Computed values

When CaNb2Ru3 (P4/mmm) is calculated with r²SCAN, from the Fermi surface, the average plasma frequency is 2.34 eV.

We ran r²SCAN+rVV10, from the Fermi surface on FeB-type YCu and found that its average plasma frequency is 3.07 eV.

We ran r²SCAN, from the Fermi surface on B1 Hf4 N3 (Pm-3m) and found that its average plasma frequency is 5.73 eV.

We ran r²SCAN+rVV10, from the Fermi surface on YRh intermetallic (Cmcm) and found that its average plasma frequency is 2.18 eV.

When Sc4Ni3Ga intermetallic (Im-3m) is calculated with r²SCAN, from the Fermi surface, the average plasma frequency is 4.80 eV.

When SrPtCd4 (P-6m2) is calculated with r²SCAN, from the Fermi surface, the average plasma frequency is 5.44 eV.

We ran r²SCAN, from the Fermi surface on MoFeSi (Pnma) and found that its average plasma frequency is 2.02 eV.

We ran r²SCAN, from the Fermi surface on Ca3Au intermetallic (Pm-3m) and found that its average plasma frequency is 1.93 eV.

When the calcium yttrium selenide Ca4YSe5 (I4/mmm) is calculated with r²SCAN, from the Fermi surface, the average plasma frequency is 2.55 eV.

When Y3Ag intermetallic (Pnma) is calculated with r²SCAN+rVV10, from the Fermi surface, the average plasma frequency is 1.26 eV.

In the lab, NbSi2 (P6222) shows a plasma energy of 2.3 eV (optical). When the niobium silicide NbSi2 (Cmcm) is calculated with r²SCAN, from the Fermi surface, the average plasma frequency is 4.14 eV.

We ran r²SCAN, from the Fermi surface on Ba5 I4 Sb1 (I4/m) and found that its average plasma frequency is 3.46 eV.

In experiments on VN (Fm-3m), the plasma energy is 6.4 eV (film, 300 nm, spectroscopic ellipsometry). When WC-type VN is calculated with r²SCAN, from the Fermi surface, the average plasma frequency is 1.63 eV.

When the zirconium iridium nitride Zr4Ir2N (Fd-3m) is calculated with r²SCAN, from the Fermi surface, the average plasma frequency is 2.15 eV.

When the platinum zinc phosphide Pt5ZnP (P4/mmm) is calculated with r²SCAN, from the Fermi surface, the average plasma frequency is 4.31 eV.

When the titanium niobium carbide Ti3NbC4 (Pm-3m) is calculated with r²SCAN, from the Fermi surface, the average plasma frequency is 5.03 eV.